First-principles data

La₂ZnCdSi₂ (C2, No. 5); r²SCAN; DOS near EF (about ±0.4 eV) 0.578 states/eV per atom
Sc2Zr3Zn2 (R3m), neutral Zn vacancy (next to 4 Sc, 3 Zn and 4 Zr), 28-atom cell, from the pure elements; r²SCAN; defect formation energy 1.90 eV
Nb3In (P4/mmm), (110) surface, 12.0 Å film; LDA; DOS near EF (about ±0.2 eV) 0.898 states/eV per atom
KAgF₆ (R3̄m, No. 166), (112̄0) face, film 3.8 angstroms in thickness; LDA; surface energy γ 0.26 J/m^2
Fe3PtPd2Ni2 (Cm), neutral Ni vacancy, 32-atom cell, from the pure elements; SevenNet-0 (machine-learned potential); defect formation energy 1.14 eV
ordered In₀.₄Al₀.₆P (Cm, No. 8), Zn_Al defect (site 2 of 3), substitution level 1/9; HSE06 (remark: doubtful: it includes the strain energy of another functional's geometry); substitution energy E_sub 1.99 eV
Cd4ZnS5 (I-4), N substituting for S (next to 4 Cd), 6.67% N; r²SCAN; unit-cell parameter a 9.046 Å; c-axis lattice parameter 5.738 Å; doped-site bond distance d_avg, averaged over the 4 nearest neighbours 2.185 Å; change in cell volume per atom -2.900 %
Mg₂Sc₃Ni₂ (Cmmm, No. 65); PBEsol; formation energy -0.26 eV/atom
Sr3ZnPtO6 (R-3c), Sb substituting for Pt, 1 in 4; HSE06; net spin magnetisation per cell 1 μB; max. atomic spin moment ms 0.308 μB
AlBNP (Pmc21), O substituting for N, 1 in 8; r²SCAN; substitution energy E_sub -1.08 eV
TiNbCo₄Al₂ (P4̄m2, No. 115), neutral V_Nb defect, 32 atoms/cell; r²SCAN; DOS near EF (about ±0.4 eV) 0.717 states/eV per atom
Zr3S2 (Fmmm); PBEsol; volume 18.6 A^3/atom
monoclinic In₂Ge₂O₇, Ta_Ge defect, substitution level 1/8; PBEsol; substitution energy E_sub -3.02 eV
pyrite-type SnO₂, Te_Sn defect, substitution level 1/8; r²SCAN; unit-cell parameter a 5.141 Å; doped-site bond distance d_avg, averaged over the 6 nearest neighbours 2.167 Å; change in cell volume per atom 2.347 %
Ca₂RuCuO₆ (R3, No. 146); PBEsol+DMFT; largest screened d-shell local moment in the paramagnetic phase 1.398 μB; largest instantaneous d-electron local moment 2.128 μB; quasi-particle mass in units of the bare band mass 2.609
BaCaPb (P4/nmm, No. 129), (101) face, film 13.3 angstroms in thickness; TASK; calculated lowest direct bandgap 0.439 eV
TaV₈Mo (C2/m, No. 12); r²SCAN; DOS near EF (about ±0.4 eV) 1.364 states/eV per atom; mixing enthalpy with respect to C2/m V₉Mo and C2/m Ta₉Mo 19.97 meV atom⁻¹
ordered In₀.₇₅Ga₀.₂₅P (P4̄m2, No. 115), neutral V_P defect (next to 2 Ga and 2 In), 32 atoms/cell; r²SCAN; calculated maximum bandgap in the neighbourhood of the Fermi energy 0.719 eV; calculated energy gap between occupied and unoccupied states 0.000 eV [experimental value: In0.75Ga0.25P (P63mc): band gap 1.6 eV (nanostructure, 10 K, photoluminescence assigned to band-to-band emission)]
SrPb₃S₄ (Cmmm, No. 65), neutral V_Pb defect (site 1 of 2), 32-atom supercell, referenced to the pure elements; MACE-MPA-0 (machine-learned potential); defect formation energy 1.83 eV
Gd₃YO₆ (R3̄, No. 148), Al_Y defect (site 2 of 2), substitution level 1/4; PBEsol; unit-cell parameter a 9.527 Å; c-axis lattice parameter 11.30 Å; doped-site bond distance d_avg, averaged over the 6 nearest neighbours 2.004 Å; change in cell volume per atom -2.892 %
B2 PdAl; HSE12s; DOS near EF (about ±0.4 eV) 0.280 states/eV per atom
Ru₂CoCuAl₄, thin (110)-oriented layer, approx. thickness 8 Å, Ir instead of the outermost Al; LDA; DOS near EF (about ±0.2 eV) 0.919 states/eV per atom; DOS spin polarization near EF -13.09 %; max. atomic spin moment ms 1.045 μB
InAl₃BAs₅ (R3m, No. 160); HSE06 (remark: doubtful: it includes the strain energy of another functional's geometry); formation energy -0.29 eV/atom
RhCu₃Ga₃ (P6₃/m, No. 176), (0001) face, film 8.2 angstroms in thickness; PET-MAD-S 1.6 (machine-learned potential); surface energy γ 1.19 J/m^2
HfV₂B₆ (P6/mmm, No. 191), (101̄0) face, film 4.6 angstroms in thickness; PBEsol; DOS near EF (about ±0.2 eV) 0.515 states/eV per atom
Ag₈Cu (R3̄, No. 148), (0001) face, film 6.9 angstroms in thickness; r2SCAN+SOC (remark: doubtful); DOS near EF (about ±0.2 eV) 0.259 states/eV per atom
Cd5ZnS2Te4 (Pm), neutral S vacancy (site 2 of 2), 24-atom cell, from the pure elements; optB88-vdW (remark: doubtful: it includes the strain energy of another functional's geometry); defect formation energy 2.48 eV
UBi (Fm3̄m, No. 225); r²SCAN (remark: doubtful); modulus of rigidity (Hill average) 27.92 GPa; VRH Young's modulus 71.01 GPa; stiffness matrix element C11 140.9 GPa; stiffness matrix element C12 7.23 GPa; stiffness matrix element C44 14.12 GPa; Hill-averaged Poisson ratio 0.272
ordered CdS₀.₂Te₀.₈ (I4̄m2, No. 119); HSE06; calculated maximum bandgap in the neighbourhood of the Fermi energy 1.428 eV; calculated energy gap between occupied and unoccupied states 1.428 eV
CsAuSe₂S (C2/c, No. 15), (001) face, film 14.1 angstroms in thickness; sX-LDA; ionization potential (IP) 5.43 eV
FeAs₂O (Pmc2₁, No. 26), neutral V_O defect, 32 atoms/cell; GAM; net spin magnetisation per cell 0.001 μB; max. atomic spin moment ms 3.371 μB
rocksalt HfC (Fm3̄m, No. 225), Mg_Hf defect, substitution level 1/16; TM; DOS near EF (about ±0.4 eV) 0.241 states/eV per atom